First-principles data

Calculations on monoclinic (H3O)ClO4 [P2_1/c] with r2SCAN yield an electronic band gap at the r2SCAN level without SOC of 6.62 eV.

With r2SCAN, we obtain for hexagonal intermetallic CaPtGa [P-62m] a cell volume per atom of 19.7 Å^3/atom. In the lab, CaPtGa (Pnma) shows a volume of 20.14 Å³/atom (diffraction).

With r2SCAN, we obtain for tetragonal intermetallic FePt5Ag2 [I4/mmm] a fractional change in magnetic moment per fractional change in volume of 0.25 and an inverse volume compressibility of 198 GPa.

Calculations on CePdSn [P-62m] with r2SCAN yield a density of states at the Fermi energy of 0.31 per eV per atom.

With r²SCAN+rVV10, we obtain for InSI [P21/c] a nearest-neighbour bond length d(In–S) of 2.48 Å and a nearest-neighbour bond length d(In–I) of 2.75 Å.

With r2SCAN, we obtain for orthorhombic cobalt rhodium phosphide CoRhP [Pnma] a Co 3d PDOS at EF (states/eV/Co atom) of 0.85, a Rh 4d PDOS at EF (states/eV/Rh atom) of 0.57 and a P 3p PDOS at EF (states/eV/P atom) of 0.12.

Calculations on orthorhombic intermetallic Y2Mg3Cu9 [C222] with r2SCAN yield a ⟨q_Bader⟩(Y) of 1.69 e, a ⟨q_Bader⟩(Mg) of 1.52 e and a ⟨q_Bader⟩(Cu) of -0.88 e.

With r2SCAN, we obtain for monoclinic Ca2Ti6O11N2 [Cm] an elastic stiffness constant C11 of 163 GPa, an elastic stiffness constant C12 of 103 GPa, an elastic stiffness constant C13 of 77.6 GPa, an elastic stiffness constant C22 of 290 GPa, an elastic stiffness constant C23 of 102 GPa and an elastic stiffness constant C33 of 257 GPa.